Task: estimate the mBEEF result for Na3Sr3P2Sb (space group P-62m, #189).
Answer: calculated smallest direct gap 1.615 eV

Task: estimate the r2SCAN result for MgSc3Ag2 (space group P4/mmm, #123).
Answer: electronic DOS in a window of about ±0.2 eV centered on the Fermi energy 0.816 states/eV per atom

Q: What does r2SCAN+rVV10 give for ScIr3 (space group Pm-3m, #221) (lattice fixed to that of VIr3)?
A: The electronic DOS in a window of about ±0.2 eV centered on the Fermi energy is 0.896 states/eV per atom and the mean Fermi velocity ⟨vF⟩ is 4.502 10⁵ m/s.

Q: What does r2SCAN+rVV10 give for PbO (space group I4/m, #87) (+2.4% [100]/[001] shear strain)?
A: The mean distance to the closest neighbouring atom is 2.222 Å, the min. O–1NN distance is 2.221 Å and the longest center-to-vertex distance in the O coordination polyhedron is 2.233 Å.

Q: What does HSE06 give for tetragonal MnN (-3% strain applied along the [110] axis)?
A: The net magnetization is 0.00 μ_B/atom.

Task: estimate the HSE06 result for BaZrO3 (space group I4/mcm, #140).
Answer: volume per atom 14.7 A^3/atom
As measured, BaZrO3 (Pm-3m) has a volume of 14.73 Å³/atom (diffraction).

Task: estimate the HSE06 result for Ca2ScRuO6 (space group Fm-3m, #225) (remark: not the ground state).
Answer: calculated Eg 1.80 eV

Q: What does PBEsol give for Fe3PtCo2 (space group Cmmm) (remark: doubtful)?
A: The electronic DOS in a window of about ±0.2 eV centered on the Fermi energy is 1.124 states/eV per atom and the spin polarization near the Fermi level is -43.06 %.

Task: estimate the PBEsol result for IrPtCu6 (space group P4/mmm, #123).
Answer: formation energy 0.01 eV/atom

Task: estimate the HSE06 result for Li2H4O2BrI (space group Pmm2) (+1% uniaxial strain along [001]).
Answer: calculated Eg 4.88 eV

Task: estimate the HISS result for Cu2ZnBr4 (space group P-42m, #111) (pressurized to 3 GPa).
Answer: calculated smallest direct gap 3.516 eV

Q: What does LDA give for PdSn2 (space group Fm-3m, #225) (+3% strain applied along the [001] axis) (remark: without LO-TO splitting)?
A: The top zone-centre optical mode is 145 cm⁻¹.

Task: estimate the HSE06 result for Ag4NiZn3 (space group P4/mmm, #123) (remark: doubtful: it includes the strain energy of another functional's geometry).
Answer: formation energy 0.05 eV/atom

Task: estimate the HSE06 result for RbBeBr2Cl (space group Cmc21).
Answer: calculated Eg 5.81 eV

Task: estimate the r2SCAN result for VCr3Se5S (space group P1, #1) (remark: doubtful: the gap is so narrow that the bands may be inverted).
Answer: hole effective mass (harmonic mean over directions) 0.199 m₀

Task: estimate the HISS result for InAlNSb (space group R3m, #160).
Answer: calculated Eg 0.00 eV